DFT results

## NaW7 [P-4m2], +1.5% biaxial strain in the (110) plane
DFT-PBE results
unit-cell edge length a: 5.071 Å
unit-cell edge length c: 5.218 Å
calculated density: 16.22 g/cm3
mean NN distance: 2.614 Å
shortest Na nearest-neighbour distance: 2.609 Å
maximum distance from Na to its first-shell neighbors: 3.153 Å

## gallium aluminum oxide (GaAlO$_3$) [R$\bar{3}$, no. 148]
SevenNet-0 (machine-learned potential) results
remark: without LO-TO splitting
ω$_{max}$(Γ): 678 cm⁻¹

## BAs, 2D sheet
DFT-PBEsol results
mean 2D Young's modulus: 118.2 N/m

## InGe2SbS5, sheet
DFT-r2SCAN results
electron band mass: 0.29 m0

## BiGe$_2$SbS$_5$, 2D sheet, strained +2.25% along both in-plane axes
DFT-PBE results
theoretical smallest valence-to-conduction band gap at the same k-point: 0.835 eV

## L10 PtFe [P4/mmm, no. 123]
DFT-r2SCAN results
near-Fermi-level density of states (DOS, window half-width ≈ 0.2 eV): 0.605 states/eV per atom
⟨v$_F$⟩: 5.511 10⁵ m/s
spin polarization near E$_F$: -54.77 %
largest atomic spin magnetic moment: 3.295 μ_B
expt.: ordered moment 2.8 μB (for Fe, by neutron diffraction, on a bulk sample)

## titanium oxide (TiO$_2$) [P6$_2$22, no. 180]
DFT-PBEsol results
theoretical smallest valence-to-conduction band gap at the same k-point: 3.396 eV
expt.: TiO2 (anatase, I41/amd): smallest direct gap 3.98 eV (experiment quoted from earlier work)

## tin tungsten oxide (SnWO$_5$) [I4mm, no. 107]
DFT-r2SCAN results
lowest Γ-point phonon frequency excluding acoustic modes (imaginary reported as negative): -165.6 cm⁻¹

## h-BN [P63/mmc], -3% uniaxial strain along [1-100]
DFT (LDA) results
E$_{strain}$: 21.83 meV/atom
uniaxial stress (+ tensile, − compressive): -26.87 GPa

## Li-Sc-Ta compound Li$_2$ScTa [Pmm2, no. 25]
DFT-PBE results
remark: doubtful: the average over energy may be far from the value at the Fermi level itself, and can even change the other way
near-Fermi-level density of states (DOS, window half-width ≈ 0.2 eV): 0.740 states/eV per atom

## nickel silicide (NiSi$_2$) [Fm$\bar{3}$m, no. 225], ε$_{biax}$ = +3% in the (001) plane
PET-MAD-S 1.6 (machine-learned potential) results
remark: without LO-TO splitting
ω$_{max}$(Γ): 357 cm⁻¹

## BiSc$_5$Se$_2$Te$_7$, 2D sheet
DFT-r2SCAN results
theoretical smallest valence-to-conduction band gap at the same k-point: 1.032 eV

## platinum palladium silicide (PtPdSi$_2$) [Pmn2$_1$, no. 31]
DFT-r2SCAN results
near-Fermi-level density of states (DOS, window half-width ≈ 0.2 eV): 0.227 states/eV per atom

## magnesium zinc oxide (MgZn$_3$O$_4$) [Cm, no. 8], ε$_{biax}$ = -3% in the (100) plane
DFT-PBE results
unit-cell edge length a: 22.30 Å
unit-cell parameter b: 3.193 Å
unit-cell edge length c: 5.506 Å
calculated density: 4.971 g/cm3
mean NN distance: 1.970 Å
shortest O nearest-neighbour distance: 1.953 Å

## NbOSe, sheet
DFT-PBEsol results
mean NN distance: 2.247 Å
height difference Δz between the highest and lowest atoms: 2.796 Å
unit-cell edge length a: 3.178 Å
average O-site bond length (3 nearest neighbors): 2.080 Å

## AgGaSeTe [P4mm, no. 99]
optB86b-vdW results
remark: doubtful: it includes the strain energy of another functional's geometry
formation energy per atom: 0.06 eV per atom

## Pb$_2$CGe [P6$_3$mc, no. 186]
DFT-PBE results
formation energy per atom: 0.99 eV per atom

## Nb-W-Mo compound NbWMo$_3$ [Fmm2, no. 42], ε$_{biax}$ = +2% in the (001) plane
DFT-PBEsol results
remark: doubtful
E$_{strain}$: 15.53 meV/atom

## Al2GaInN4 [P3m1, #156], ε_biax = +2% in the (0001) plane, all other strains zero
HSEsol results
theoretical smallest valence-to-conduction band gap at the same k-point: 2.221 eV

## zirconium sulfide (ZrS$_2$) [P$\bar{3}$m1, no. 164], ε$_{biax}$ = -2.25% in the (0001) plane, all other strains zero
GW (G₀W₀@PBE) results
theoretical smallest valence-to-conduction band gap at the same k-point: 2.168 eV

## HgMgC$_2$O$_6$ [R$\bar{3}$, no. 148]
revPBE results
electron band mass: 0.98 m0

## indium aluminum nitride (InAlN$_2$) [P3m1, no. 156]
DFT-PBE results
calculated density: 5.319 g/cm3
mean NN distance: 1.967 Å
unit-cell edge length a: 3.336 Å
unit-cell edge length c: 5.499 Å
average In-site bond length (4 nearest neighbors): 2.137 Å

## Al$_3$P$_2$As [P3m1, no. 156]
GFN1-xTB (tight binding) results
second-order elastic constant C$_{44}$: 29.73 GPa
Poisson's ratio (Hill): 0.287
Vickers hardness (empirical model): 5.200 GPa
longitudinal wave velocity of the polycrystalline aggregate: 6.406 km s⁻¹
transverse sound velocity v$_t$ of the polycrystalline aggregate: 3.501 km s⁻¹
Θ$_D$ (elastic): 418.3 K

## hafnium zirconium niobium silicide (HfZrNb$_2$Si$_8$) [Imm2, no. 44]
DFT-r2SCAN results
remark: doubtful: it includes the strain energy of another functional's geometry
formation energy per atom: -0.48 eV per atom

## Sn$_2$Si$_5$Ge [P3m1, no. 156], -1% [11$\bar{2}$0] uniaxial strain
GFN1-xTB (tight binding) results
E$_{strain}$: 0.542 meV/atom
uniaxial stress (+ tensile, − compressive): -0.708 GPa

## calcium mercury silicide (Ca$_2$Hg$_3$Si) [R$\bar{3}$m, no. 166]
revPBE results
near-Fermi-level density of states (DOS, window half-width ≈ 0.2 eV): 0.504 states/eV per atom

## orthorhombic GeS, +2% [010] uniaxial strain
rev-vdW-DF2 results
E$_{strain}$: 1.325 meV/atom
uniaxial stress (+ tensile, − compressive): 1.153 GPa

## cesium bismuth vanadium chloride (Cs$_4$BiVCl$_{12}$) [P$\bar{3}$m1, no. 164]
DFT-PBE results
largest atomic spin magnetic moment: 0.429 μ_B

## hafnium carbide (Hf$_6$C$_5$) [C2/m, no. 12]
DFT (LDA) results
cell volume per atom: 13.0 Å3/atom

## vanadium tin sulfide (VSn$_3$S$_8$), 2D sheet, strained +1.5% along both in-plane axes
DFT-PBEsol results
mean NN distance: 2.465 Å
height difference Δz between the highest and lowest atoms: 2.953 Å
shortest Sn nearest-neighbour distance: 2.568 Å
maximum distance from Sn to its first-shell neighbors: 2.586 Å

## cadmium zinc telluride (CdZnTe$_2$) [P3m1, no. 156]
DFT-r2SCAN results
lowest Γ-point phonon frequency excluding acoustic modes (imaginary reported as negative): 34.40 cm⁻¹

## CoFe2O4 [Fd-3m]
DFT-PBEsol results
remark: doubtful
mean NN distance: 1.867 Å